Computed values

Task: estimate the DFT-LDA result for indium aluminum nitride (InAl<sub>3</sub>N<sub>4</sub>) (space group No. 8) (+1% uniaxial strain parallel to [001]).
Answer: theoretical energy gap 2.26 eV

Task: estimate the DFT (PBEsol) result for palladium platinum silicide (PdPt<sub>3</sub>Si<sub>4</sub>) (space group No. 38) (-1% uniaxial strain parallel to [010]).
Answer: unit-cell edge length a 3.431 Å, cell parameter along the b axis 6.692 Å, c-axis lattice parameter 9.914 Å, crystal density 11.73 g cm⁻³, mean NN distance 2.433 Å and shortest Pd–neighbor distance in the first coordination shell 2.441 Å

Task: estimate the DFT (PBEsol) result for AlGa3O6 (space group R3).
Answer: theoretical energy gap 3.29 eV
Experiment gives Al0.5Ga1.5O3 (alloy, monoclinic beta, C2/m) a band gap of 5.15 eV (film, XPS energy loss onset).

Task: estimate the DFT (PBEsol) result for Ti<sub>3</sub>NbC<sub>2</sub>Si<sub>2</sub> (space group No. 25) (biaxially strained by +1% in the (010) plane, cell otherwise fixed).
Answer: DOS near E<sub>F</sub> (about ±0.2 eV) 0.684 states/eV per atom, energy relative to the unstrained structure 2.946 meV atom⁻¹ and average in-plane normal stress (+ tensile, − compressive) 3.486 GPa

Task: estimate the Stillinger-Weber (force field) result for HgZn<sub>3</sub>SeTe<sub>3</sub> (space group No. 160).
Answer: lowest q = 0 optical phonon frequency ν<sub>opt</sub> (minus sign if imaginary) 34.35 1/cm

Q: What does PET-MAD-S 1.6 (machine-learned potential) give for cadmium zinc selenide (CdZn<sub>4</sub>Se<sub>5</sub>) (space group No. 119) (biaxial ε<sub>∥</sub> = +1.2%, (001) plane)?
A: The energy relative to the unstrained structure is 1.492 meV atom⁻¹ and the average in-plane normal stress (+ tensile, − compressive) is 0.828 GPa.

Task: estimate the DFT (PBEsol) result for ReO3-type tungsten trioxide (-3% uniaxial strain parallel to [001]).
Answer: lowest q = 0 optical phonon frequency ν<sub>opt</sub> (minus sign if imaginary) -308.3 1/cm

Task: estimate the DFT (PBE) result for intermetallic InSn (space group No. 194).
Answer: formation enthalpy 0.10 eV/atom

Q: What does DFT (PBEsol) give for B2 TiRu?
A: The average volume per atom is 14.1 Å³/atom.
In experiments on TiRu (Pm-3m), the volume is 14.47 Å³/atom (diffraction).

Q: What does PET-OMat-S (machine-learned potential) give for gallium aluminum phosphide (Ga<sub>3</sub>Al<sub>2</sub>P<sub>5</sub>) (space group No. 160) (using the Ga<sub>3</sub>Al<sub>2</sub>As<sub>5</sub> cell parameters) (remark: without LO-TO splitting)?
A: The highest phonon wavenumber at q = 0 (without LO–TO splitting) is 398 1/cm.

Q: What does DFT (PBEsol) give for lead aluminum zirconium oxide (PbAl<sub>2</sub>ZrO<sub>6</sub>) (space group No. 44)?
A: The average volume per atom is 10.5 Å³/atom.

Task: estimate the DFT (PBEsol) result for tantalum vanadium selenide (TaVSe<sub>5</sub>) (space group No. 107) (under 4 GPa pressure).
Answer: DOS near E<sub>F</sub> (about ±0.2 eV) 0.614 states/eV per atom

Q: What does DFT (PBEsol) give for intermetallic Nb<sub>2</sub>Cd<sub>3</sub>Bi<sub>4</sub> (space group No. 215)?
A: The theoretical energy gap is 0.00 eV.

Task: estimate the DFT (PBE) result for zirconium vanadium nitride (Zr<sub>2</sub>VN<sub>3</sub>) (space group No. 187).
Answer: average volume per atom 11.2 Å³/atom

Task: estimate the PBE+U result for barium strontium nickel oxide (BaSrNiO<sub>3</sub>) (space group No. 15).
Answer: highest spin moment of any atom 1.700 Bohr magnetons

Q: What does SevenNet-0+D3(BJ) (machine-learned potential) give for barium strontium fluoride (BaSrF<sub>4</sub>) (space group No. 74)?
A: The shear sound speed (polycrystalline) is 2.348 km s⁻¹ and the Θ<sub>D</sub> (elastic) is 295.9 K.

Q: What does DFT (PBEsol) give for CuPtAsS<sub>2</sub> (space group No. 36) (-1.2% uniaxial strain parallel to [010])?
A: The energy relative to the unstrained structure is 0.857 meV atom⁻¹ and the σ (uniaxial, tension positive) is -1.386 GPa.

Q: What does HSE06@PBE give for ringwoodite (magnesium orthosilicate)?
A: The theoretical energy gap is 6.94 eV.
Experimentally, Mg2SiO4 (forsterite, Pnma) has an optical gap of 7.5 eV (single crystal, onset of absorption, possibly excitonic, band gap may be higher, optical transmission).

Task: estimate the DFT (PBE) result for intermetallic PdCuSn<sub>8</sub> (space group No. 21).
Answer: unit-cell edge length a 6.497 Å, cell parameter along the b axis 11.83 Å, c-axis lattice parameter 6.453 Å, crystal density 7.496 g cm⁻³, mean NN distance 2.811 Å and shortest Cu–neighbor distance in the first coordination shell 2.797 Å

Q: What does DFT (PBEsol) give for Ta<sub>4</sub>C<sub>3</sub>Si (space group No. 194)?
A: The bulk modulus is 282 GPa.

Q: What does PET-OMAD-S (machine-learned potential) give for indium gallium aluminum nitride (InGa<sub>3</sub>Al<sub>2</sub>N<sub>6</sub>) (space group No. 156) (remark: without LO-TO splitting)?
A: The highest phonon wavenumber at q = 0 (without LO–TO splitting) is 791 1/cm.

Q: What does PET-OMat-S (machine-learned potential) give for ScB2As3 (space group P-6m2) (remark: doubtful: it includes the strain energy of another functional's geometry)?
A: The formation enthalpy is 0.15 eV/atom.

Q: What does DFT (PBE) give for hafnium manganese boride (Hf<sub>9</sub>Mn<sub>4</sub>B) (space group No. 194)?
A: The magnetic moment is 0.07 Bohr magnetons per atom.

Q: What does WC give for half-Heusler NiHfSi?
A: The effective mass of electrons is 0.61 m_e.

Task: estimate the HSE06@PBE result for Sr<sub>2</sub>H<sub>2</sub>ClBr (space group No. 99).
Answer: theoretical energy gap 5.05 eV

Task: estimate the PET-OMat-S+D3(BJ) (machine-learned potential) result for a sheet of Ga2TeSe (remark: without LO-TO splitting).
Answer: highest phonon wavenumber at q = 0 (without LO–TO splitting) 288 1/cm

Task: estimate the revTPSS result for cobalt hafnium zirconium silicide (Co<sub>4</sub>HfZrSi<sub>4</sub>) (space group No. 65) (remark: doubtful: it includes the strain energy of another functional's geometry).
Answer: formation enthalpy -0.87 eV/atom

Task: estimate the HSE06 hybrid DFT result for a sheet of BiSbI<sub>6</sub> (uniaxially strained by +1% along a shortest lattice vector).
Answer: theoretical energy gap 2.90 eV

Task: estimate the DFT (PBEsol) result for TaTiGeSi<sub>3</sub> (space group No. 5) (under 6 GPa pressure).
Answer: unit-cell edge length a 4.765 Å, cell parameter along the b axis 8.207 Å, c-axis lattice parameter 4.901 Å, crystal density 7.643 g cm⁻³, mean NN distance 2.532 Å and shortest Ta–neighbor distance in the first coordination shell 2.565 Å

Q: What does DFT (PBE) give for LaLuO3 (space group C2/m) (-0.75% uniaxial strain along [010])?
A: The energy relative to the unstrained structure is 0.269 meV atom⁻¹ and the σ (uniaxial, tension positive) is -0.671 GPa.

Task: estimate the DFT (PBE) result for A-type yttrium oxide (space group No. 164) (under 2.5 GPa pressure).
Answer: hole effective mass m<sub>h</sub>* harmonically averaged over directions 0.890 m_e

Task: estimate the DFT-LDA result for lead aluminum tantalum oxide (Pb<sub>2</sub>AlTaO<sub>6</sub>) (space group No. 123).
Answer: Θ<sub>D</sub> (elastic) 493.7 K